Computed values

1T-TaS2 (P-3m1) was studied in PBE+D3(BJ), where its calculated density equals 7.342 g/cm^3, its avg. NN distance rNN equals 2.466 Å, its cell length a equals 3.327 Å, its lattice constant c equals 5.782 Å and its shortest interatomic distance involving Ta equals 2.466 Å. In the lab, it shows a density of 7.1 g/cm³ (1s, pycnometry) and a = 3.346, c = 5.859 Å (1T).

Lu2Si2O7 (Fd-3m) (+0.5% uniaxial strain along [110]) was studied in DFT-r2SCAN, where its calculated density equals 7.937 g/cm^3, its avg. NN distance rNN equals 1.882 Å, its d_min(Si–first shell) equals 1.811 Å, its maximum distance from Si to its first-shell neighbors equals 1.823 Å and its mean lateral strain ε_lat equals -0.124 %. In the lab, unstrained Lu2Si2O7 (thortveitite type, monoclinic, C2/m) shows a density of 6.23 g/cm³.

TiFe (Pm-3m) (+3.6% biaxial strain in the (001) plane) was studied in DFT-PBEsol, where its calculated density equals 6.571 g/cm^3, its avg. NN distance rNN equals 2.574 Å, its d_min(Fe–first shell) equals 2.574 Å, its maximum distance from Fe to its first-shell neighbors equals 2.574 Å and its lattice strain perpendicular to the (001) planes equals -1.575 %. In experiments on unstrained TiFe (CsCl type, Pm-3m), the density is 6.5 g/cm³.

cubic CsO4Cl (-1% [110] uniaxial strain) was studied in DFT-PBE, where its calculated density equals 2.928 g/cm^3, its avg. NN distance rNN equals 1.788 Å, its d_min(Cl–first shell) equals 1.466 Å and its maximum distance from Cl to its first-shell neighbors equals 1.467 Å. Experimentally, unstrained CsO4Cl (Pnma) has a density of 3.33 g/cm³ (277 K).

Within DFT-PBEsol, Sc (Fm-3m) is found to have a calculated density of 3.165 g/cm^3, an avg. NN distance rNN of 3.219 Å, a cell length a of 4.552 Å and a shortest interatomic distance involving Sc of 3.219 Å. As measured, it has a = 4.541 Å (diffraction). As measured, Sc (hexagonal, P63/mmc) has a density of 2.99 g/cm³ (298 K).

TaNbSe5 (Pm) was studied in DFT-r2SCAN, where its calculated density equals 5.580 g/cm^3, its avg. NN distance rNN equals 2.505 Å, its cell length a equals 5.147 Å, its lattice parameter b equals 4.990 Å, its lattice constant c equals 8.164 Å and its angle β between the conventional lattice vectors a and c equals 108.4 degrees.

Within DFT-PBEsol, wurtzite AlP (P63mc) is found to have a calculated density of 2.351 g/cm^3, an avg. NN distance rNN of 2.367 Å, a cell length a of 3.862 Å, a lattice constant c of 6.339 Å and a mean bond length between the P site and its 4 nearest neighbours of 2.369 Å. Measurements on AlP (cubic, F-43m) find a density of 2.4 g/cm³ (300 K).

Ga2Ta3 (No. 127) was studied in DFT-PBEsol, where its calculated density equals 14.02 g/cm^3, its avg. NN distance rNN equals 2.547 Å, its cell length a equals 6.827 Å, its lattice constant c equals 3.468 Å and its mean radius of the first coordination shell around the gallium site equals 2.432 Å.